DFT results

Compound; Symmetry; System; Theory; Result; lab value
monoclinic CoGeNiSi; No. 11; biaxially strained by -4.5% in the (001) plane; DFT-PBEsol; "lattice parameter along the a axis 4.957 Å; lattice parameter b 3.092 Å; c-axis lattice parameter 6.160 Å; calculated density 7.679 g cm⁻³; average nearest-neighbor distance 2.255 Å; shortest Ge–neighbor distance in the first coordination shell 2.313 Å"; -
thortveitite-type Cd2As2O7; C2/m; -; DFT-PBE; "lattice parameter along the a axis 7.114 Å; lattice parameter b 9.216 Å; c-axis lattice parameter 4.951 Å; calculated density 5.095 g cm⁻³; average nearest-neighbor distance 1.815 Å; conventional-cell β 102.2 °"; a = 6.945, b = 9.037, c = 4.853 Å (X-ray diffraction, on the paper's own axes)
trigonal GePtS2Se2; No. 156; -; PBE+D3(BJ); "lattice parameter along the a axis 3.590 Å; c-axis lattice parameter 21.57 Å; calculated density 6.756 g cm⁻³; average nearest-neighbor distance 2.469 Å; shortest Ge–neighbor distance in the first coordination shell 2.471 Å; longest Ge–X distance (X = first-shell neighbor) 2.564 Å"; -
orthorhombic Fe9GePt2; No. 65; uniaxially strained by -1.5% along [100]; DFT-PBE; "lattice parameter along the a axis 5.138 Å; lattice parameter b 15.70 Å; c-axis lattice parameter 3.752 Å; calculated density 10.59 g cm⁻³; average nearest-neighbor distance 2.554 Å; shortest Pt–neighbor distance in the first coordination shell 2.569 Å"; -
monoclinic Al2AsGa2Sb3; No. 6; -; DFT-PBEsol; "lattice parameter along the a axis 7.003 Å; lattice parameter b 4.253 Å; c-axis lattice parameter 7.365 Å; calculated density 4.796 g cm⁻³; average nearest-neighbor distance 2.567 Å; conventional-cell β 90.03 °"; -
LaMnPS; P4/nmm; -; DFT-PBEsol; "lattice parameter along the a axis 3.805 Å; c-axis lattice parameter 9.915 Å; calculated density 5.944 g cm⁻³; average nearest-neighbor distance 2.553 Å; shortest La–neighbor distance in the first coordination shell 2.920 Å; longest La–X distance (X = first-shell neighbor) 3.337 Å"; -
monoclinic NbS4Sn; No. 12; -; PBE+D3(BJ); "lattice parameter along the a axis 12.83 Å; lattice parameter b 3.513 Å; c-axis lattice parameter 6.445 Å; calculated density 4.479 g cm⁻³; average nearest-neighbor distance 2.491 Å; conventional-cell β 119.8 °"; -
tetragonal BaF4Pb; No. 129; -; PBE+D3(BJ); "lattice parameter along the a axis 4.597 Å; c-axis lattice parameter 10.11 Å; calculated density 6.537 g cm⁻³; average nearest-neighbor distance 2.401 Å"; -
tetragonal BaCaO6Sn2; No. 123; -; DFT (LDA); "lattice parameter along the a axis 4.026 Å; c-axis lattice parameter 8.039 Å; calculated density 6.511 g cm⁻³; average nearest-neighbor distance 2.164 Å"; -
tetragonal O4RuTi; No. 113; -; DFT-r2SCAN; "lattice parameter along the a axis 4.611 Å; c-axis lattice parameter 5.912 Å; calculated density 5.626 g cm⁻³; average nearest-neighbor distance 1.932 Å; shortest Ru–neighbor distance in the first coordination shell 1.933 Å; longest Ru–X distance (X = first-shell neighbor) 2.018 Å"; -
rhombohedral Ga3In3O12W; No. 146; biaxially strained by -1% in the (0001) plane; DFT-PBE; "lattice parameter along the a axis 9.376 Å; c-axis lattice parameter 8.751 Å; calculated density 6.950 g cm⁻³; average nearest-neighbor distance 1.962 Å; shortest In–neighbor distance in the first coordination shell 2.131 Å; longest In–X distance (X = first-shell neighbor) 2.606 Å"; -
monoclinic Nb2O8TaTi; No. 6; biaxially strained by +3.6% in the (010) plane; DFT-PBE; "lattice parameter along the a axis 5.036 Å; lattice parameter b 2.914 Å; c-axis lattice parameter 10.10 Å; calculated density 6.082 g cm⁻³; average nearest-neighbor distance 1.982 Å; shortest O–neighbor distance in the first coordination shell 1.905 Å"; -
orthorhombic Cr2Ga6Ta3; No. 59; -; DFT-PBE; "lattice parameter along the a axis 5.194 Å; lattice parameter b 8.513 Å; c-axis lattice parameter 7.635 Å"; -
rhombohedral CoCuSi4; No. 166; -; DFT-PBEsol; "lattice parameter along the a axis 3.853 Å; c-axis lattice parameter 18.82 Å; calculated density 4.833 g cm⁻³; average nearest-neighbor distance 2.312 Å; shortest Si–neighbor distance in the first coordination shell 2.274 Å; longest Si–X distance (X = first-shell neighbor) 2.729 Å"; -
simple cubic arsenic; -; -; r2SCAN+D3(BJ); "lattice parameter along the a axis 2.688 Å; calculated density 6.406 g cm⁻³; average nearest-neighbor distance 2.688 Å; minimum nearest-neighbour distance for As 2.688 Å"; As (grey, R-3m): density 5.73 g/cm³ (293 K)
rhombohedral BiLi6Sb; No. 166; biaxially strained by +0.5% in the (0001) plane; DFT-r2SCAN; "lattice parameter along the a axis 4.696 Å; c-axis lattice parameter 22.88 Å; calculated density 4.245 g cm⁻³; average nearest-neighbor distance 2.840 Å; out-of-plane strain normal to (0001) 0.012 %"; -